Q: What does r2SCAN+rVV10 give for Hg2Cd2ZnTe5 (I-4m2, #119) (at 300 K)?
A: The lattice thermal conductivity along the a axis is 0.82 W/mK, the lattice contribution to the b-axis thermal conductivity is 0.82 W/mK and the c-axis phonon thermal conductivity kph is 0.50 W/mK.

Task: estimate the r²SCAN result for AgBiZrS4 (Imma, #74) (at 300 K).
Answer: κ_lat 1.8 W/mK, monoisotopic lattice thermal conductivity 1.8 W/mK, lattice thermal conductivity of a polycrystal with 100 nm grains 1.2 W/mK, lattice thermal diffusivity (D_lat) 1.1 mm²/s, volumetric heat capacity at constant volume 1.59 MJ/(m³ K) and heat-capacity-weighted phonon–phonon linewidth in per cent of frequency 4.5

Task: estimate the r²SCAN result for Ca2Ge (Pnma) (at 300 K).
Answer: lattice thermal conductivity along the a axis 1.8 W/mK, lattice contribution to the b-axis thermal conductivity 1.9 W/mK and c-axis phonon thermal conductivity kph 1.7 W/mK

Q: What does r2SCAN+rVV10 give for rhombohedral Bi2Se3 (R-3m) (at 300 K)?
A: The lattice thermal conductivity along the a axis is 2.7 W/mK, the lattice contribution to the b-axis thermal conductivity is 2.7 W/mK and the c-axis phonon thermal conductivity kph is 0.83 W/mK.
In the lab, it shows a thermal conductivity of 2.39 W/(m K) (in the basal plane, 300 K, less the electrons' part, lattice part) and a thermal conductivity of 2.4 W/(m K) (298 K).

Q: What does r²SCAN give for Rb3AuSi4 (Pmmn, #59) (at 300 K)?
A: The lattice thermal conductivity along the a axis is 0.57 W/mK, the lattice contribution to the b-axis thermal conductivity is 0.44 W/mK and the c-axis phonon thermal conductivity kph is 0.88 W/mK.

Task: estimate the r²SCAN result for BaRh2Ge4S6 (Pbca, #61) (at 300 K).
Answer: lattice thermal conductivity along the a axis 4.5 W/mK, lattice contribution to the b-axis thermal conductivity 2.4 W/mK and c-axis phonon thermal conductivity kph 3.9 W/mK

Task: estimate the r2SCAN+rVV10 result for Pt2IrO6 (C2/m) (at 600 K).
Answer: lattice thermal conductivity along the a axis 42 W/mK, lattice contribution to the b-axis thermal conductivity 60 W/mK and c-axis phonon thermal conductivity kph 33 W/mK

Task: estimate the r²SCAN result for Y2ScN3 (P-3m1, #164) (at 300 K).
Answer: κ_lat 12 W/mK, monoisotopic lattice thermal conductivity 12 W/mK, lattice thermal conductivity of a polycrystal with 100 nm grains 8.5 W/mK, lattice thermal diffusivity (D_lat) 4.7 mm²/s, volumetric heat capacity at constant volume 2.49 MJ/(m³ K) and heat-capacity-weighted phonon–phonon linewidth in per cent of frequency 2.1

Task: estimate the r²SCAN result for Ca2LaNbO6 (R3, #146) (at 600 K).
Answer: κ_lat 2.0 W/mK, monoisotopic lattice thermal conductivity 2.0 W/mK, lattice thermal conductivity of a polycrystal with 100 nm grains 1.6 W/mK, lattice thermal diffusivity (D_lat) 0.72 mm²/s, volumetric heat capacity at constant volume 2.72 MJ/(m³ K) and heat-capacity-weighted phonon–phonon linewidth in per cent of frequency 6.4

Q: What does r²SCAN give for Lu3AlO6 (R-3, #148) (at 600 K)?
A: The lattice thermal conductivity along the a axis is 5.5 W/mK, the lattice contribution to the b-axis thermal conductivity is 5.5 W/mK and the c-axis phonon thermal conductivity kph is 4.8 W/mK.

Task: estimate the r2SCAN+rVV10 result for Ag2CdSnS4 (Pmn21, #31) (at 300 K).
Answer: lattice thermal conductivity along the a axis 0.86 W/mK, lattice contribution to the b-axis thermal conductivity 0.47 W/mK and c-axis phonon thermal conductivity kph 0.65 W/mK

Task: estimate the r2SCAN+rVV10 result for germanium antimonide (GeSb) (C2/m, #12) (at 300 K).
Answer: κ_lat 7.0 W/mK, monoisotopic lattice thermal conductivity 7.2 W/mK, lattice thermal conductivity of a polycrystal with 100 nm grains 3.8 W/mK, lattice thermal diffusivity (D_lat) 5.0 mm²/s, volumetric heat capacity at constant volume 1.40 MJ/(m³ K) and heat-capacity-weighted phonon–phonon linewidth in per cent of frequency 0.66